## Sr2AuO2I (R-3m)
r2SCAN meta-GGA results
average high-frequency dielectric constant: 3.909
n∞ (orientational average): 1.977
signed birefringence (nε − nω): 0.030

## CsKLiInCl6 (P3m1)
DFT-LDA results
average high-frequency dielectric constant: 2.878
n∞ (orientational average): 1.696
signed birefringence (nε − nω): 0.006

## RbKHgSe (I-4m2)
r²SCAN+D4 results
average high-frequency dielectric constant: 5.531
n∞ (orientational average): 2.352
signed birefringence (nε − nω): -0.001

## Zn6Se5O (P31m)
GGA-PBEsol results
remark: doubtful
average high-frequency dielectric constant: 7.504
lattice thermal conductivity at room temperature, averaged over x, y and z: 8.585 W/(m K)
lattice contribution to the thermal conductivity normal to the c axis at room temperature: 8.352 W/(m K)
κph ∥ c at room temperature: 9.049 W/(m K)
directionally averaged lattice thermal conductivity at room temperature without isotope scattering: 8.890 W/(m K)
n∞ (orientational average): 2.739

## Al4NP2As (Pmm2), +0.5% uniaxial deformation along [001]
r²SCAN+D3(BJ)-ATM results
remark: doubtful
average high-frequency dielectric constant: 7.698
n∞ (orientational average): 2.775

## rubidium lanthanum lead fluoride (RbLaPbF6) (P3)
DFT-LDA results
average high-frequency dielectric constant: 2.941
n∞ (orientational average): 1.715
signed birefringence (nε − nω): 0.030

## magnesium beryllium cadmium telluride (MgBe4CdTe6) (P3)
GGA-PBEsol results
average high-frequency dielectric constant: 7.417
n∞ (orientational average): 2.723
signed birefringence (nε − nω): 0.040

## AgAlTe2 (I-42d), -0.8% biaxial strain in the (110) plane
GGA-PBEsol results
remark: doubtful
average high-frequency dielectric constant: 9.106
n∞ (orientational average): 3.018

## Mg2CdZnSeS3 (Pm)
r2SCAN meta-GGA results
average high-frequency dielectric constant: 4.715
n∞ (orientational average): 2.171

## potassium lithium titanium telluride (K2Li2TiTe4) (C222)
GGA-PBEsol results
remark: doubtful
average high-frequency dielectric constant: 5.764
n∞ (orientational average): 2.401

## SrMg4S3O2 (Cm)
GGA-PBEsol results
average high-frequency dielectric constant: 4.874
n∞ (orientational average): 2.208

## lanthanum niobium selenide (LaNbSe4) (P2/c)
r²SCAN+D3(BJ) results
remark: doubtful
average high-frequency dielectric constant: 11.23
n∞ (orientational average): 3.351

## ZnHfS2O (Cc)
r2SCAN meta-GGA results
average high-frequency dielectric constant: 7.009
n∞ (orientational average): 2.647

## calcium bismuth oxide (CaBi2O6) (P-31m)
r2SCAN meta-GGA results
average high-frequency dielectric constant: 4.288
n∞ (orientational average): 2.071

## CsGeSbI6 (P312)
r2SCAN meta-GGA results
average high-frequency dielectric constant: 4.413
n∞ (orientational average): 2.101

## Li5PTe (P4/mmm)
PBEsol+D3(BJ) results
average high-frequency dielectric constant: 6.746
n∞ (orientational average): 2.597
signed birefringence (nε − nω): 0.043

## LiNbO3-type MgTiO3 (R3c), (10-10) plane strained biaxially by +2%, remaining dimensions unchanged
r²SCAN+D3(BJ) results
average high-frequency dielectric constant: 4.603
n∞ (orientational average): 2.145
experiment: unstrained MgTiO3 (geikielite (hexagonal), R-3): refractive index = 2.19 (mean index)

## α-Ge3N4
r2SCAN meta-GGA results
average high-frequency dielectric constant: 4.782
n∞ (orientational average): 2.187
signed birefringence (nε − nω): -0.010
experiment: Ge3N4 (Fd-3m): refractive index = 2.4 (Brillouin scattering combined with laser ultrasonics)

## SrCuTeF (P4/nmm), +1.2% uniaxial strain along [100]
GGA-PBEsol results
average high-frequency dielectric constant: 6.933
n∞ (orientational average): 2.633

## Na2PdPtP2S8 (Fmmm)
r²SCAN+D3(BJ)-ATM results
average high-frequency dielectric constant: 5.308
n∞ (orientational average): 2.304

## copper cadmium aluminum sulfide (CuCdAlS3) (Cm)
GGA-PBEsol results
remark: doubtful
average high-frequency dielectric constant: 7.120
n∞ (orientational average): 2.668

## magnesium cadmium zinc telluride (MgCdZn2Te4) (I-42m)
r2SCAN meta-GGA results
average high-frequency dielectric constant: 6.918
n∞ (orientational average): 2.630

## zincblende BeS
AM05 results
average high-frequency dielectric constant: 5.348
n∞ (orientational average): 2.313
signed birefringence (nε − nω): 0.000

## Rb2TeI6 (Fm-3m), on the lattice of Cs2TeI6
EV93 results
average high-frequency dielectric constant: 4.551
n∞ (orientational average): 2.133
signed birefringence (nε − nω): 0.000